Computed values

CdHg5Te6 (P3m1), uniaxial strain ∥ [0001]: +0.8% by LDA => volume 34 Å³ per atom
SrGaAlS4 (P4/nbm) by WC => formation energy -1.3 eV per atom
ordered Mg0.25Cd0.25Zn0.5O (Pmm2) by PBEsol (remark: doubtful) => hole mass (harmonic mean over directions) 0.536 m_e
Ni4MgIn5Sn2 (P-42m) by SOGGA => volume 19 Å³ per atom
β-PbO (Pbcm), biaxially strained by -0.5% in the (100) plane by rVV10 (remark: without LO-TO splitting) => highest zone-center phonon frequency 391 cm⁻¹
Zn3Ga3Sb2AsS3 (Cm) by HSE06 => calculated band gap 1.1 eV
NaCaLuH6 (P-6), -1% biaxial strain in the (0001) plane by r²SCANh => calculated smallest direct gap 4.803 eV
ordered ZrS0.5SeTe0.5 (P3m1) by BEEF-vdW => volume 29 Å³ per atom
NbMoAg2Al4 (P-4m2) by r2SCAN => volume 16 Å³ per atom
AgAlCl3Br (P1) by PBEsol => lowest optical phonon at the zone centre (negative if imaginary) 26.98 cm⁻¹, mean electronic relative permittivity 2.961, long-wavelength refractive index (mean over directions) 1.721
K2HfCl2Br4 (C2/m) by PBEsol (remark: without LO-TO splitting) => highest zone-center phonon frequency 291 cm⁻¹
ordered Na0.5K0.5H (R3m) by vdW-DF (remark: without LO-TO splitting) => highest zone-center phonon frequency 879 cm⁻¹
Ba4RhAsCl2 (P2/m) by WC => hole mass (harmonic mean over directions) 0.940 m_e
Lu2Ir3Ga (R-3m) by r2SCAN => resistivity times mean free path, ρλ (along c) 9.153 10⁻¹⁶ Ω m²
SrNiSiN (P4/nmm), on the lattice of SrNiGeN by r2SCAN => resistivity at 300 K 54 μΩ cm
TaBiO5 (C2/c) by TM => mean electron effective mass 1.13 electron masses
LiAuS (Cmcm) by LDA => volume 18 Å³ per atom [measured: LiAuS (Fddd): volume = 18.69 Å³/atom (153 K, diffraction)]
ordered Ba0.5Ca1.5La (P4/mmm) by AM05 => calculated band gap 0.0 eV
ordered K0.5Li0.5CuBr2 (I222), uniaxial strain ∥ [010]: -0.5% by PBEsol (remark: without LO-TO splitting) => highest zone-center phonon frequency 304 cm⁻¹
3R β-CuCNS, uniaxial strain ∥ [11-20]: +2% by PBEsol0 => calculated band gap 4.1 eV [measured: unstrained CuCNS (beta, hexagonal (rhombohedral), R3m): band gap = 3.6 eV (powder, UV-visible absorption)]
Sr2Fe2OS2H2 (I4/mmm), lattice fixed to that of Sr2Fe2OS2F2 by PBEsol => lowest optical phonon at the zone centre (negative if imaginary) 41.25 cm⁻¹
MgYScPd2 (I-4m2) by AM05 => density of states within about 0.2 eV of the Fermi level 0.830 states/eV per atom
ordered CaMgSi1.5Ge1.5 (Pm) by LDA => volume 22 Å³ per atom
AlAsGeSe (P3m1) by MACE-MPA-0+D3(BJ) (machine-learned potential) (remark: without LO-TO splitting) => highest zone-center phonon frequency 383 cm⁻¹
Ru2CoAl4 (R-3m) by PBEsol => density of states within about 0.2 eV of the Fermi level 0.507 states/eV per atom, shear modulus (Hill average) 65.47 GPa, Young's modulus (Hill average) 173.7 GPa, elastic constant C11 272.4 GPa, elastic constant C12 126.0 GPa, elastic constant C13 108.1 GPa
NaLi2BrI2 (I4/mmm), at 2 GPa by HSE06 => volume 25 Å³ per atom
BaAuGa2Al (I-4m2) by HSE06 (remark: without LO-TO splitting) => highest zone-center phonon frequency 236 cm⁻¹
Mg3ZnSe4 (R-3m) by PET-MAD-S 1.6 (machine-learned potential) => elastic constant C44 34.89 GPa, Poisson's ratio (Hill average) 0.272, longitudinal speed of sound in a polycrystal 5.018 km/s, transverse speed of sound in a polycrystal 2.810 km/s, elastic Debye temperature 342.3 K
HfMoZrCN2 (Cmcm), at 4 GPa by optB88-vdW => density of states within about 0.4 eV of the Fermi level 0.539 states/eV per atom
Cs3KRb2Au3F3 (Cm) by MS-B86bl => mean electron effective mass 0.54 electron masses
SrCaPt2Al (Imm2) by HISS+SOC => calculated band gap 0.0 eV
AcSCl (F-43m), +0.5% biaxial strain in the (111) plane by PBEsol => lowest optical phonon at the zone centre (negative if imaginary) 156.1 cm⁻¹, mean electronic relative permittivity 4.849, long-wavelength refractive index (mean over directions) 2.202, birefringence (extraordinary less ordinary index) -0.001